DFT results

Ag2I3Tl [Cmcm, no. 63], Se_I defect (2-fold site), site fraction 1/12 / MACE-MPA-0 (machine-learned potential) / substitutional energy: 0.82 eV
L10 FeNi(110) slab, slab thickness = 7.0 Å / DFT-PBEsol / E_vac − EF: 4.71 eV
AlAsO4 [P3121, no. 152] / DFT-PBE (remark: doubtful) / hole effective mass (harmonic mean over directions): 3.899 m_0
O2V(010) slab [Pnma, no. 62], slab thickness = 3.8 Å / DFT-PBEsol / maximum spin magnetic moment on a single atom: 0.972 μB
cubic BaSnO3 [Pm-3m] / DFT-PBE / compression modulus: 128 GPa; vs experiment: bulk modulus = 176 GPa (cubic perovskite, powder, 300 K, high-pressure synchrotron x-ray diffraction)
ordered GaP0.2As0.8(11-20) slab [R3m, no. 160], slab thickness = 4.0 Å / DFT (LDA) / EA: 3.80 eV
CsCuCl2Br [Cmcm] / DFT-r2SCAN / net spin moment: 0.20 μ_B/atom
Nb4Ta2C3 [C2/m], (110) surface, 9.2 Å film / AM05 / density of electronic states g(E) within roughly 0.2 eV on either side of the Fermi level: 0.572 states/eV per atom
C49 Ge2Hf / DFT-PBEsol / lattice parameter a: 3.789 Å / unit cell dimension b: 14.74 Å / c-axis lattice parameter: 3.753 Å / crystallographic density Dx: 10.26 g/cm³ / average nearest-neighbor distance: 2.671 Å / shortest interatomic distance d_min: 2.607 Å; vs experiment: a = 3.815, b = 15.004, c = 3.78 Å (diffraction, on the paper's own axes)
paratellurite (O2Te), H_i^0 defect, 24-atom supercell, O-rich conditions / DFT-PBE / E_form: 1.11 eV
Cd2Zn3S3Se2 [R3m], (11-20) surface, 3.9 Å film / DFT-PBE / computed bandgap: 2.50 eV
N2ScY(110) slab [P4/mmm, no. 123], slab thickness = 11.7 Å / DFT-PBE (remark: doubtful: it includes the strain energy of another functional's geometry) / surface energy per unit area: 0.87 J/m^2
Cd4MnTe5 [I-4, no. 82], Cd_Te^0 defect (next to 4 Cd), 30 atoms per supercell / DFT-PBEsol (remark: doubtful: the moment doesn't fit the electron count, so bands are partly filled on this k-mesh) / net magnetic moment of the simulation cell (spin only): 13.25 μB / maximum spin magnetic moment on a single atom: 4.087 μB
CoFe, (010)-oriented slab, roughly 12 Å in thickness, a {110} face of the cubic parent, outermost iron substituted with tungsten / DFT (LDA) / computed bandgap: 0.00 eV
Pt, Pt_i^0 defect, 27-atom simulation cell, with respect to the elemental phases / MEAM (force field) / E_form: 9.70 eV
ordered AlSe0.5S0.5 [R3m, no. 160] / PBE+D3(BJ) / lattice parameter a: 3.637 Å / c-axis lattice parameter: 47.96 Å
HfN2W [P-6m2, no. 187], V_W^0 defect, 36 atoms per supercell / DFT-PBE / density of electronic states g(E) within roughly 0.4 eV on either side of the Fermi level: 0.313 states/eV per atom
NiAs-type MgTe(10-10) slab, slab thickness = 18.1 Å / SevenNet-l3i5 (machine-learned potential) / surface energy per unit area: 0.29 J/m^2
CdHf4Pt(100) slab [C2/m, no. 12], slab thickness = 11.5 Å / DFT-PBE / surface energy per unit area: 2.52 J/m^2
LiMnAs [P4/nmm], neutral Li vacancy, 24-atom cell / DFT-PBEsol / density of electronic states g(E) within roughly 0.4 eV on either side of the Fermi level: 0.255 states/eV per atom / net magnetic moment of the simulation cell (spin only): 0.000 μB / maximum spin magnetic moment on a single atom: 3.282 μB
NbO6Sr2Ti [P4/mmm, no. 123] / WC / mean atomic volume: 12.5 A^3/atom
AlCu3 [P4/mmm, no. 123], Sn_Al defect, site fraction 1/8 / DFT-PBE / density of electronic states g(E) within roughly 0.4 eV on either side of the Fermi level: 0.295 states/eV per atom
ordered Mg0.5Zn0.5Br2 [P2/m, no. 10] / PBE+D3(BJ) / CBM effective mass: 0.35 m_0
FeCoGaAl [P4mm], Si substituting for Ga, 1 in 8 / DFT-PBE / density of electronic states g(E) within roughly 0.4 eV on either side of the Fermi level: 0.714 states/eV per atom / spin polarisation near the Fermi level: -27.69 % / maximum spin magnetic moment on a single atom: 0.483 μB